| crystal | space group | functional | formation energy [eV atom⁻¹] | lab value |
|---|---|---|---|---|
| Heusler Ru2MnSi | Fm-3m | HSE06 hybrid DFT | -0.6 | - |
| epsilon-FeSi | P213 | DFT (PBE) | -0.5 | formation enthalpy = -78.6 kJ/mol (298 K, calorimetry by Jounel et al.) |
| AlB2-type lutetium diboride | - | vdW-DF-cx | -0.8 | - |
| GdAl<sub>2</sub> | Fd-3m, No. 227 | RPBE | -0.5 | - |
| CaAl<sub>2</sub>Si<sub>2</sub>O<sub>7</sub>(OH)<sub>2</sub>·H<sub>2</sub>O | Cmcm, No. 63 | MS2 | -2.4 | formation enthalpy = -4858.5 kJ/mol for CaAl2Si2O8(H2O)2 (lawsonite) |
| geikielite (MgTiO3) | R-3 | HSEsol | -3.2 | formation enthalpy = -1570 kJ/mol (298 K, Kubaschewski's thermochemical tables) |
| antifluorite potassium telluride | - | DFT (PBEsol) | -1.0 | - |
| KSb | P21/c | r2SCAN+rVV10, corrected for spin-orbit coupling | -0.6 | formation enthalpy = -82.42 kJ/mol (298.15 K, National Bureau of Standards selected value) |
| Lu<sub>5</sub>In<sub>3</sub> | P6<sub>3</sub>/mcm, No. 193 | SCAN | -0.5 | - |
| BaCoF<sub>4</sub> | Cmc2<sub>1</sub>, No. 36 | r2SCAN+D3 | -3.2 | - |
| kotoite (magnesium orthoborate) | - | DFT (PBEsol) | -2.7 | - |
| thallium tetrathiophosphate | Pnma, No. 62 | DFT-LDA | -0.4 | - |
| xenotime erbium phosphate | - | RPBE | -2.8 | formation enthalpy = -1985 kJ/mol (powder, 298 K, oxide-melt drop solution calorimetry) |
| gallium trichloride | C2/m, No. 12 | PET-OMat (a learned potential that was trained on PBE), at its own relaxed structure and not DFT's | -1.1 | formation enthalpy = -525 kJ/mol (298 K, thermochemical tables) |
| filled skutterudite CeOs<sub>4</sub>P<sub>12</sub> | - | OFR2 | -0.7 | - |
| L12 LuPt<sub>3</sub> | - | vdW-DF2 | -1.1 | - |
| aluminum antimonide | - | OFR2 | -0.2 | formation enthalpy = -50.2 kJ/mol (zincblende, 300 K) |
| Li2BeF4 | R-3 | HSE06+D3 | -3.3 | formation enthalpy = -543.4 kcal/mol (298 K) |
| beryllium hexaaluminate | P2<sub>1</sub>/c, No. 14 | DFT (PBE) | -3.0 | BeAl6O10 (phase not stated): formation enthalpy = -5619.1 kJ/mol, or -3.4258 eV/atom (298 K) |
| Fe<sub>2</sub>BP<sub>3</sub>O<sub>12</sub> | P6<sub>3</sub>/m, No. 176 | rev-vdW-DF2 | -2.0 | - |
| wakefieldite-(Nd) (neodymium vanadate) | - | vdW-DF2 | -3.4 | - |
| CsErZnTe<sub>3</sub> | Cmcm, No. 63 | HSE06, corrected for spin-orbit coupling | -1.3 | - |
| cobalt monoboride | Pnma, No. 62 | r2SCANh | -0.1 | - |
| CaC2-type lutetium dicarbide | - | rev-vdW-DF2 | -0.2 | formation enthalpy = -117 kJ/mol (298 K) |
| skutterudite CeRu4Sb12 | - | r2SCAN, corrected for spin-orbit coupling | -0.4 | - |
| Pb<sub>7</sub>O<sub>4</sub>(BO<sub>3</sub>)Br<sub>3</sub> | C2/c, No. 15 | LAK | -1.5 | - |
| Na7Co2O6 | C2/c | vdW-DF-cx | -1.3 | - |
| orthorhombic GeS2 | Fdd2 | PET-OMat (a learned potential that was trained on PBE), at its own relaxed structure and not DFT's | -0.3 | GeS2 (P21/c): formation enthalpy = -125 kJ/mol (at 298 K, by fluorine bomb calorimetry) |
| cassiterite (tin dioxide) | - | optB86b-vdW | -1.8 | formation enthalpy = -580.7 kJ/mol, or -2.006 eV/atom (tetragonal, 298 K) |
| spinel FeV<sub>2</sub>O<sub>4</sub> | - | vdW-DF-cx | -2.0 | - |
| RbPb<sub>2</sub>Br<sub>5</sub> | I4/mcm, No. 140 | r2SCAN+D3 | -1.3 | - |
| Sc<sub>3</sub>CrO<sub>6</sub> | R-3, No. 148 | PBE0 | -3.4 | - |